{"compound": "AgAlSe2", "space_group": "P3m1", "method": "r²SCAN", "volume [Å³ per atom]": 21.4, "experimental value": "AgAlSe2 (I-42d): volume 23.83 Å³/atom (diffraction)"}
{"compound": "Al₂InAs₂Sb", "space_group": "P3m1", "method": "MS2", "volume [Å³ per atom]": 26.7}
{"compound": "TiHf₃CN₃", "space_group": "P4/mmm", "method": "DFT-LDA", "volume [Å³ per atom]": 10.9}
{"compound": "Mn₃Si", "space_group": "Fm3̄m", "system": "-2.4% [001] uniaxial strain", "method": "GGA-PBEsol", "remark": "doubtful", "volume [Å³ per atom]": 10.7, "experimental value": "unstrained Mn3Si (Fm-3m): volume 11.71 Å³/atom (diffraction)"}
{"compound": "AgTaHf", "space_group": "P4/nmm", "method": "LAK", "volume [Å³ per atom]": 19.9}
{"compound": "Pb7S2Se3Te2", "space_group": "R3m", "method": "HSE", "volume [Å³ per atom]": 39.5}
{"compound": "TaFeNiAl", "space_group": "I-4m2", "method": "GGA-PBEsol", "volume [Å³ per atom]": 12.9}
{"compound": "Pb2CdSnS4", "space_group": "R-3m", "method": "BEEF-vdW", "volume [Å³ per atom]": 25.5}